formula  symmetry  system  observed  functional  remark  theoretical E$_{gap}$ [eV]
rutile ZnF2  P42/mnm  -  band gap 7.0 eV  GW (G0W0 from PBEsol)  -  7.06
WMoTe$_{4}$  -  2D sheet  -  AM05  -  1.08
LiNbO3-type ZnSnO3  R3c  (11-20) surface, 10.7 Å film  bulk ZnSnO3 (R3c): band gap 3.4 eV  PW91  -  0.85
rhombohedral InGaSSe  No. 160  2D sheet, 3-layer slab  -  HSE06  -  1.86
CuAu-ordered AlGaN$_{2}$  -  -  -  HSE06@PBE  -  4.17
(100)-oriented orthorhombic TiTaSi$_{2}$ surface  No. 71  5.4-Å-thick slab  -  PBE  -  0.00
(0001)-oriented rhombohedral Y$_{2}$O$_{3}$ surface  No. 167  5.1-Å-thick slab  bulk Y2O3 (Ia-3): band gap 5.6 eV (approximate)  HSE06@PBE  -  3.48
(100)-oriented orthorhombic CoFe surface  No. 65  5.6-Å-thick slab  bulk CoFe (phase not stated): band gap 0 eV (metallic, no gap)  r2SCAN  -  0.00
B2O3  R-3c  sheet, 2 layers  bulk B2O3 (phase not stated): band gap 9.0 eV  HSE06@PBE  -  7.12
rhombohedral GeSb$_{2}$Se$_{2}$Te$_{2}$  No. 160  2D sheet, number of layers: 1  -  PBE+D2  -  0.47
monoclinic Mn$_{2}$Fe$_{2}$Co  No. 12  -  -  WC  -  0.00
(110)-oriented zincblende AlP surface  No. 216  15.5-Å-thick slab  bulk AlP (F-43m): band gap 2.45 eV (300 K, indirect absorption edge)  r²SCAN+D3(BJ)  -  1.54
(11-20)-oriented trigonal RuCo$_{3}$Ni$_{2}$ surface  No. 156  7.6-Å-thick slab  -  vdW-DF2  -  0.00
monoclinic YTaO$_{4}$  No. 4  -  YTaO4 (phase not stated): optical gap 5.2 eV (luminescence excitation spectrum)  PBE  -  3.21
(110)-oriented 3C-SiC surface  -  15.5 Å film with H-terminated surfaces  bulk SiC (3C, F-43m): band gap 2.4 eV (300 K)  r2SCAN  -  2.08
SrF$_{2}$  -  (111) surface slab, with a thickness of about 10 Å  -  HSE06  -  8.10
GaVC2 (11-20)  P63mc, hexagonal  film thickness 5.0 Å  -  HSE06  -  1.01
InAs  -  (110) film, about 11 Å thick, with N for the outermost As  -  PBEsol  -  0.00
ZrTiP2Cl2  Pm  sheet, 1 layer  -  r²SCAN+rVV10  -  1.91
(001)-oriented orthorhombic CaI$_{2}$ surface  No. 58  9.1-Å-thick slab  bulk CaI2 (P-3m1): band gap 6.0 eV  PBEsol+D3(BJ)  -  3.63
antifluorite K$_{2}$Se  -  -  -  HSE06@PBE  -  2.90
(100)-oriented tetragonal In$_{2}$GaAs$_{3}$ surface  No. 119  8.4-Å-thick slab  -  HSEsol  -  1.50
(11-20)-oriented rhombohedral ScAlN$_{2}$ surface  No. 160  11.5-Å-thick slab  -  HSE06  -  2.89
CoPtGeSi  Pmc21  (010) surface, 18.1 Å film  -  optB88-vdW  -  0.00
(100)-oriented orthorhombic SiGe surface  No. 51  7.9 Å film with H-terminated surfaces  Si0.5Ge0.5 (alloy, amorphous): optical gap 1.45 eV (film, hydrogenated a-Si,Ge:H, about 50 at.% Ge, glow discharge, Tauc plot)  PBE  -  1.30
Bi$_{2}$Te$_{2}$Se  -  2D sheet  -  PBE  -  1.00
monoclinic Hf$_{2}$Se$_{3}$S$_{3}$  No. 6  -  -  vdW-DF-C09  doubtful: the gap is so narrow that the bands may be crossed or inverted  0.14
(001)-oriented Ruddlesden-Popper Ba$_{2}$SnO$_{4}$ surface  No. 139  19.9-Å-thick slab  -  HSE06@PBE  -  3.99
(010)-oriented orthorhombic TiGeO$_{4}$ surface  No. 65  9.8-Å-thick slab  -  PBE  -  0.73
sinoite (Si$_{2}$N$_{2}$O)  -  -  -  PBE0@PBE  -  7.09
tetragonal Pb$_{2}$SnSe$_{2}$Te  No. 107  -  -  HSE06@PBE  -  0.20
zinc-blende AlAs  F-43m  (110) surface, 16.2 Å film  bulk AlAs (zincblende, F-43m): band gap 2.15 eV (300 K, indirect)  PBE  -  1.03